SevenNet-l3i5 (machine-learned potential) predicts that rutile-type ruthenium(IV) oxide (+0.5% strain applied along the [001] axis) has an average volume per atom of 11 Å³ per atom. Experiment gives unstrained RuO2 (P42/mnm) a volume of 10.46 Å³/atom (diffraction).
LAK predicts that YPd2Sn (space group Fm-3m) has an average volume per atom of 20 Å³ per atom. As measured, it has a volume of 18.96 Å³/atom (diffraction).
GFN1-xTB (tight binding) predicts that zinc-blende AlP (space group F-43m) (+1.6% biaxial strain in the (110) plane) has an energy difference ΔE with respect to the unstrained lattice of 4.618 meV atom⁻¹ and an average in-plane normal stress (+ tensile, − compressive) of 2.124 GPa.
PET-OMAD-S (machine-learned potential) predicts that MoWC2 (space group P-3m1) has an average volume per atom of 10 Å³ per atom.